Calculations on Sr4ZnN (C2/m) with r2SCAN+rVV10 yield an electric field gradient (EFG) Vzz at zinc nuclei of -4.87 ×10²¹ V/m², a (Vxx − Vyy)/Vzz at the Zn site of 0.27, an absolute value of the nuclear quadrupole coupling constant of zinc of 14.4 MHz, a highest-frequency Zn NQR line of 4.25 MHz, an electric field gradient (EFG) Vzz at nitrogen nuclei of 0.86 ×10²¹ V/m² and a (Vxx − Vyy)/Vzz at the N site of 0.58.

With r2SCAN+rVV10, we obtain for InTi3Se6 (R-3, No. 148) a reflectivity for light of wavelength 450 nm of 26 %, a reflectivity for light of wavelength 550 nm of 26 %, a reflectivity for light of wavelength 633 nm of 34 % and a reflectivity for light of wavelength 650 nm of 37 %.

Calculations on TlCuSbSe3 (P2_1/m, No. 11) with r2SCAN+rVV10 yield a density of states at the Fermi level with spin-orbit coupling of 0.40 per eV per atom.

Calculations on C4H6ClLiO6 (P-1, No. 2) with r2SCAN+rVV10 yield a H–C nearest-neighbor distance of 1.08 Å, a C–O nearest-neighbor distance of 1.23 Å, an O–Cl nearest-neighbor distance of 1.43 Å and a Li–O nearest-neighbor distance of 1.91 Å.

With r²SCAN, we obtain for Ru2AgZn9 (P4/mmm) a Bader partial charge averaged over Ru sites of -0.54 e, a Bader partial charge averaged over Ag sites of -0.33 e and a Bader partial charge averaged over Zn sites of 0.16 e.

Calculations on C4H21NO6 (P2_1/m, No. 11) with r²SCAN yield a r²SCAN bandgap excluding SOC of 5.06 eV.

Calculations on RhPd3As2 (Ibam, No. 72) with r²SCAN yield an average Bader volume per Rh atom of 14.5 Å3, an average Bader volume per Pd atom of 16.6 Å3 and an average Bader volume per As atom of 15.3 Å3.

With r²SCAN, we obtain for YTaN2 (P6_3/mmc, No. 194) a heat of formation of -1.64 eV per atom.

With r²SCAN, we obtain for Ca2GeB2O7 (P-421m) a number of electrons in occupied 2p states per O atom of 5.1 and a centroid of the occupied O 2p PDOS (E_VBM = 0) of -2.56 eV.

With r²SCAN, we obtain for OsSi (Pm-3m) a V/N of 12.7 Å³ per atom. In the lab, OsSi (P213) shows a volume of 13.22 Å³/atom (diffraction).

With r²SCAN, we obtain for Sr3Zn8 (Immm) a plasma energy ħω_p of 4.71 eV, a Fermi velocity vF (rms) of 5.66 ×10⁵ m/s, an interconnect figure of merit ρλ of 13.4 ×10⁻¹⁶ Ω m², a smallest principal plasma frequency of 3.76 eV, a largest principal plasma frequency of 5.13 eV and a product of bulk resistivity and mean free path (ρ0λ) along the optimal axis of 10.8 ×10⁻¹⁶ Ω m².

Calculations on LuAcS3 (Cmcm, No. 63) with r²SCAN yield an E above hull of 16 meV per atom, a cohesive energy of the solid of 5.81 eV per atom, a mass per unit volume of 6.67 g/cm³ and an E_form (SOC) of -2.460 eV per atom.